[HSE06+D3] β-As2Te3, +0.8% uniaxial deformation along [0001]: volume = 27.6 Å³/atom [lab value: unstrained As2Te3 (C2/m): volume 28.35 Å³/atom (300 K, diffraction)]
[revPBE0] Al2In3Sb3As2 (Cm), +2% (001) biaxial strain: calculated band gap E_g = 1.32 eV
[GGA-PBEsol] Ga3Cu12Ir (P4/mmm): crystallographic density D_x = 9.948 g/cm³, mean distance to the closest neighbouring atom = 2.547 angstrom, length of lattice vector a = 3.685 angstrom, lattice parameter c = 14.31 angstrom, mean distance between the copper site and the 12 closest atoms = 2.580 angstrom
[HSE] Ba2SrZr2TiO9 (P-3m1): calculated smallest valence-to-conduction band gap at the same k-point = 4.377 eV, harmonic average of the effective mass of holes over crystal directions = 1.183 m_0
[PBEsol+D3] ZnSb2Te (R3m): calculated smallest valence-to-conduction band gap at the same k-point = 0.396 eV
[WC] CrIr2Ni9 (P4/mmm): magnetic moment per atom = 0.20 μ_B/atom
[GGA-PBEsol] Al2Cu2IrMo (Fmm2): calculated band gap E_g = 0.00 eV
[HSE12s] Co2Pt5Zr (I4/mmm), AFM, alternating (100) planes: calculated band gap E_g = 0.00 eV
[DFT-LDA] Co2AlIn (P-3m1), on the lattice of Rh2AlIn: calculated band gap E_g = 0.00 eV
[r²SCAN] RuTiZrHfN4 (P2/m), +3% (001) biaxial strain: longest Ru bond length in the first coordination shell = 2.226 angstrom, strain along the (001) plane normal = -2.880 %
[vdW-DF-cx] SnPtRhSc (I-4m2), +4.5% (110) biaxial strain: density of states within about 0.2 eV of the Fermi energy = 0.547 states/eV per atom, average electron speed at the Fermi level = 2.618 10⁵ m/s
[r²SCAN] Pt5MnSb (P4/mmm), cell parameters taken from MnCu5Sb: magnetic moment per atom = 0.63 μ_B/atom